LDA gives ordered CdTe₀.₇₅Se₀.₂₅ (space group P4̄3m) a V/N of 31.6 Å³/atom.
EAM (force field) predicts that Fe3PdNi2 (space group C2/m) has a V/N of 12.0 Å³/atom.
PBEsol+U predicts that KPdF₃ (space group Pm3̄m) has a V/N of 15.1 Å³/atom.
PBE+U gives Bi₄CoAl₇O₁₈ (space group P2) a V/N of 12.3 Å³/atom.
PET-OMat-S (machine-learned potential) gives MoSn₃S₈ (space group R3̄m) (remark: not the ground state) a V/N of 24.3 Å³/atom.
MACE-MPA-0 (machine-learned potential) predicts that In₃P₂Sb (space group Imm2) has a V/N of 29.3 Å³/atom.
r2SCAN predicts that MAX-phase Nb₂CGe has a V/N of 14.4 Å³/atom.
PET-OMAD-S (machine-learned potential) gives Pb₆S₃Se₂Te (space group P4/mmm) a V/N of 28.1 Å³/atom.
r2SCAN gives NbMo (space group P2/m) a V/N of 16.7 Å³/atom.
r2SCAN predicts that Sr₂FeTaO₆ (space group P4/mmm) (+1.6% uniaxial strain along [100]) has a V/N of 12.8 Å³/atom. Experimentally, unstrained Sr2FeTaO6 (P21/c) has a volume of 12.57 Å³/atom (diffraction).
PBEsol predicts that ordered Hf₀.₅Zr₀.₂₅Ti₀.₂₅Se₂ (space group I4̄2m) has a V/N of 22.9 Å³/atom.
LDA gives SrAgAs (space group P6₃/mmc) a V/N of 23.2 Å³/atom. When it is measured, the volume is 24.55 Å³/atom (diffraction).
PBE gives copper(I) gallium oxide (space group R3m) a V/N of 12.6 Å³/atom. When CuGaO2 (R-3m) is measured, the volume is 11.32 Å³/atom (diffraction).
PBE gives Mn4Fe2B (space group Fd-3m) a V/N of 10.8 Å³/atom.
PBEsol gives Sc₆CoTe₂ (space group P6̄2m) a V/N of 20.8 Å³/atom.
MACE-MPA-0 (machine-learned potential) gives FeAl₂ (space group Pmmm) a V/N of 15.2 Å³/atom.
MACE-MPA-0 (machine-learned potential) predicts that C40 niobium disilicide (space group P6₄22) has a V/N of 14.7 Å³/atom. Measurements on it find a volume of 14.60 Å³/atom (diffraction).
PET-OMat-S (machine-learned potential) predicts that MgSnSeTe (space group R3m) has a V/N of 27.4 Å³/atom.
WC gives TiWRh₂ (space group P4/mmm) a V/N of 14.6 Å³/atom.
LDA gives SnSi₅C₆ (space group C2) (at 20 GPa) a V/N of 10.2 Å³/atom.
vdW-DF-cx gives TaV₅N₆ (space group P6̄m2) a V/N of 8.9 Å³/atom.
PBE+D3(BJ) predicts that 3R-niobium(IV) selenide (-1.5% biaxial strain in the (0001) plane) has a V/N of 20.3 Å³/atom. Experiment gives unstrained NbSe2 (R3m) a volume of 21.62 Å³/atom (diffraction).
WC gives L10 AuCu (space group P4/mmm) (at 3 GPa) a V/N of 14.0 Å³/atom. When AuCu (P4/mmm) at ambient pressure is measured, the volume is 14.39 Å³/atom (diffraction).
SevenNet-l3i5+D3(BJ) (machine-learned potential) predicts that Cs3MgCl5 (space group I4/mcm) has a V/N of 34.7 Å³/atom.